DFT results

- calcium telluride (P63/mmc, hexagonal): r2SCAN0 calculated Eg 3.7 eV [observed: CaTe (Fm-3m): optical gap 4.1 eV]
- MnCoS (F-43m, cubic): BLYP density of states within about 0.4 eV of the Fermi energy 0.653 states/eV per atom, spin polarization around the Fermi energy 95.32 %, maximum spin magnetic moment on a single atom 3.414 μ_B
- GeSiN2 (R3m, rhombohedral), +2% biaxial strain in the (0001) plane: PBE+D3(BJ) εzz (z normal to the (0001) plane) -0.028 %
- Sn2S3Se (Imm2), +1.2% uniaxial strain along [100]: GLLB-SC calculated direct band gap 1.763 eV
- YAgOSe (R3m, rhombohedral), at 16 GPa: GGA-PBE calculated direct band gap 1.287 eV
- Na2ClI (R-3m, rhombohedral): DFT-LDA mean atomic volume 25 Å³/atom
- SnGe (P63mc, hexagonal), +1.2% biaxial strain in the (11-20) plane: GGA-PBE cell parameter a 4.421 Å, unit-cell parameter c 7.278 Å, density 5.208 g cm⁻³, mean distance to the closest neighbouring atom 2.697 Å, shortest center-to-vertex distance in the Ge coordination polyhedron 2.697 Å, maximum first-shell Ge–neighbour separation r_max 2.723 Å
- GeSi2N4 (Pm): GFN1-xTB (tight binding) direction-averaged hole mass mh (harmonic mean) 1.984 m_0
- diruthenium phosphide (Fm-3m, cubic): GGA-PBEsol formation enthalpy -0.3 eV atom⁻¹
- SnGeSi2O8 (Imm2), -2% biaxial strain in the (010) plane: rigid-ion Morse (force field) strain energy Es 16.12 meV atom⁻¹, average of the two in-plane principal stresses (tension taken as positive) -14.04 GPa
- smithsonite (zinc carbonate), -0.8% biaxial strain in the (0001) plane: r²SCAN average electron effective mass 0.69 m_0
- tetragonal LaC2 (I4/mmm), at 6 GPa: GGA-PBE mean atomic volume 16 Å³/atom [observed: LaC2 (I4/mmm) at ambient pressure: volume 16.95 Å³/atom (diffraction)]
- Si3GeO8 (Cmmm, orthorhombic): GGA-PBE (remark: doubtful: it includes the strain energy of another functional's geometry) formation enthalpy -2.3 eV atom⁻¹
- Ag2La2Si3O10 (I4/mmm, tetragonal), on the lattice of Na2La2Si3O10: PBE0 calculated direct band gap 4.305 eV
- half-Heusler yttrium platinum bismuthide, +2% uniaxial strain along [111]: r²SCAN lowest optical phonon frequency at Γ (imaginary shown as negative) 103.5 cm^-1
- B4 magnesium oxide, +3.38% shear strain between [1-100] and [11-20]: GGA-PBEsol calculated Eg 3.4 eV [observed: unstrained MgO (Fm-3m): band gap 8.0 eV (probably optical gap)]
- InGaAsSb (Pmm2): r²SCAN cell parameter a 4.300 Å, lattice constant b 4.339 Å, unit-cell parameter c 6.153 Å, density 5.514 g cm⁻³, mean distance to the closest neighbouring atom 2.591 Å, shortest center-to-vertex distance in the In coordination polyhedron 2.655 Å
- 2H-CuInO2 (P63/mmc), +1.2% shear strain between [11-20] and [0001]: GGA-PBE lowest optical phonon frequency at Γ (imaginary shown as negative) 37.97 cm^-1
- NbSiC2 (P63mc): PET-MAD-S 1.6 (machine-learned potential) elastic constant C44 66.29 GPa
- wurtzite boron nitride: DFT-LDA static dielectric constant ε0 7 [observed: BN (phase not stated): static permittivity 7.1]
- Ba2TiSnO6 (P4/mmm, tetragonal), -1.2% uniaxial strain along [001]: SevenNet-0 (machine-learned potential) strain energy Es 1.387 meV atom⁻¹, uniaxial stress (tension positive) -2.697 GPa
- GeSiS2Se2 (C2, monoclinic), +1% uniaxial strain along [001]: GGA-PBEsol average electron effective mass 0.56 m_0
- α-tungsten trioxide (P4/nmm, tetragonal), -0.8% biaxial strain in the (001) plane: WC calculated direct band gap 0.429 eV [observed: unstrained WO3 (P21/c): smallest direct gap 3.5 eV (direct optical gap, photoelectrochemical)]
- WMoTe4 (P-6m2, hexagonal): optB88-vdW lowest optical phonon frequency at Γ (imaginary shown as negative) 19.39 cm^-1